r²SCAN gives CuDyF6 [I4/m] (remark: 4f moments left out) a net magnetic moment of 0.00 μB/atom.
r2SCAN+U gives Cr5O16V3 [C2] a net magnetic moment of 0.54 μB/atom.
When Gd(OH)3 (P63/m) is measured, the saturation moment per atom is 0.9986 μB (powder, in a saturating field, 2 K, SQUID magnetisation). r2SCAN+rVV10 predicts that Gd(OH)3 [Cmcm] has a net magnetic moment of 0.00 μB/atom.
HSE06 predicts that B2Cu2S5Zn [Cm] has a net magnetic moment of 0.00 μB/atom.
r2SCAN+U gives Ba2CoF6 [I4/mmm] a net magnetic moment of 0.00 μB/atom.
r²SCAN predicts that Ho6RuAu2 [P-62m] (remark: 4f moments left out) has a net magnetic moment of 0.00 μB/atom.
r²SCAN gives Br4KSc [Pmmn] a net magnetic moment of 0.00 μB/atom.
r2SCAN+U predicts that Fe2O5Pb2 [I4/mmm] has a net magnetic moment of 0.00 μB/atom.
r²SCAN predicts that O8Ta2ZnZr [P2] has a net magnetic moment of 0.00 μB/atom.
r2SCAN+rVV10 gives Cu3Te3Y [R-3] a net magnetic moment of 0.00 μB/atom.
PBE predicts that NiS3 [P1] has a net magnetic moment of 0.00 μB/atom.
PBE gives Li15Zn2Si3 [R-3m] a net magnetic moment of 0.00 μB/atom.
PBE gives CuRu2 [P-3m1] a net magnetic moment of 0.00 μB/atom.
r2SCAN+U predicts that Cl6CoNaRb2 [Immm] has a net magnetic moment of 0.00 μB/atom.
r2SCAN+U gives F13K3Mn2Sc2 [I4/mmm] a net magnetic moment of 0.00 μB/atom.
r²SCAN predicts that Al6CeZn3 [P-6m2] has a net magnetic moment of 0.09 μB/atom.
r²SCAN predicts that LuPPt5 [P4/mmm] has a net magnetic moment of 0.00 μB/atom.
HSE06+D3 gives Br2H [P-1] a net magnetic moment of 0.00 μB/atom.
PBE predicts that Mn3NiO8Zn [Cm] has a net magnetic moment of 0.54 μB/atom.
r2SCAN+rVV10 gives PdPt2Te4 [R-3m] a net magnetic moment of 0.00 μB/atom.
r²SCAN predicts that AsBeNa [P63/mmc] has a net magnetic moment of 0.00 μB/atom.
r²SCAN predicts that AlO6PSi [I222] has a net magnetic moment of 0.00 μB/atom.
r²SCAN gives CsRb2LaF6 [R3] a net magnetic moment of 0.00 μB/atom.
r2SCAN+U gives MgO3V2 [P63/mcm] a net magnetic moment of 0.00 μB/atom.
r²SCAN gives HfWOs [P4mm] a net magnetic moment of 0.00 μB/atom.
r²SCAN gives Be4CoNi3 [P4/mmm] a net magnetic moment of 0.00 μB/atom.
r²SCAN gives lanthanum metaborate [Cc] a net magnetic moment of 0.00 μB/atom.
r²SCAN gives RbPdAuCl4 [Imma] a net magnetic moment of 0.00 μB/atom.
r²SCAN gives Fe3O6Ti [R3] a net magnetic moment of 0.40 μB/atom.
r²SCAN gives B4BeH16Mg [P-4] a net magnetic moment of 0.00 μB/atom.
r²SCAN gives AgF6N2Sb [P-1] a net magnetic moment of 0.00 μB/atom.
r²SCAN predicts that BiLaNi2O6 [R3] has a net magnetic moment of 0.00 μB/atom.